Calculated properties

Task: estimate the DFT (PBEsol) result for ordered Hf₀.₅Ti₀.₅NbC₂ (space group C2/m) (-1.5% biaxial strain in the (100) plane).
Answer: mean atomic volume 10.8 Å³ per atom

Task: estimate the DFT (PBEsol) result for WMoCSi (space group P3m1) (+1% biaxial strain in the (0001) plane).
Answer: mean density of states in a window of roughly ±0.2 eV centred on E_F 0.343 states/eV per atom, ⟨v_F⟩ 4.346 10⁵ m/s, E(ε) − E(0) 3.620 meV/atom and mean in-plane stress (negative in compression) 4.805 GPa

Task: estimate the PET-MAD-S 1.6 (machine-learned potential) result for WTa (space group Cmmm).
Answer: lowest zone-centre optic mode frequency (negative when imaginary) 123.3 1/cm

Task: estimate the DFT (PBEsol) result for WTiO₅ (space group Pmc2₁).
Answer: electron band mass 0.98 m_0

Q: What does PBE+D3(BJ) give for TiS₂ (space group P-3m1)?
A: The mean atomic volume is 17.9 Å³ per atom.
Measurements on it find a volume of 19.14 Å³/atom (diffraction).

Q: What does AM05 give for Pb₉Si₇ (space group Cm)?
A: The E_form is 0.43 eV per atom.

Task: estimate the HSE06@PBE result for GeS (space group Cmcm).
Answer: calculated minimum direct energy gap 1.458 eV
In experiments on GeS (Pnma), the smallest direct gap is 1.7 eV (single crystal, 20 K, photoreflectance).

Q: What does vdW-DF-C09 give for NbReS3Te (space group P3m1) (remark: doubtful: it includes the strain energy of another functional's geometry)?
A: The E_form is -0.73 eV per atom.

Q: What does DFT (r2SCAN) give for Sn₂Cr₅ScC₂ (space group I4/mmm) (remark: doubtful: it includes the strain energy of another functional's geometry)?
A: The E_form is -0.04 eV per atom.

Task: estimate the DFT (LDA) result for InZrHf (space group Ima2).
Answer: mean atomic volume 21.2 Å³ per atom

Q: What does PW91 give for TaBiCs₄Cl₁₂ (space group R-3m) (+0.5% biaxial strain in the (0001) plane)?
A: The calculated minimum direct energy gap is 1.171 eV.

Task: estimate the SevenNet-l3i5 (machine-learned potential) result for an ultrathin sheet of Mn₂AsPS₆ (+6% biaxial strain in its plane).
Answer: E(ε) − E(0) 19.80 meV/atom and mean in-plane 2D stress (positive = tensile) 1.039 N/m

Q: What does PBE+D3(BJ) give for B1 RbBr (-1% uniaxial strain along [001])?
A: The electron band mass is 0.37 m_0.

Q: What does DFT (LDA) give for a sheet of In3GaSe3S (+2.4% biaxial strain in its plane) (remark: doubtful)?
A: The direction-averaged hole mass m_h (harmonic mean) is 2.596 m_0.

Task: estimate the DFT (PBE) result for ordered Sn₁.₅Ge₀.₅SiN₄ (space group Pm) (-0.75% biaxial strain in the (001) plane).
Answer: maximum first-shell bond length around tin 2.095 Å and perpendicular strain ε_⊥ along the (001) normal 0.596 %

Q: What does SevenNet-0 (machine-learned potential) give for MnP-type PtSi?
A: The Voigt–Reuss–Hill shear modulus is 28.05 GPa and the VRH Young's modulus is 79.19 GPa.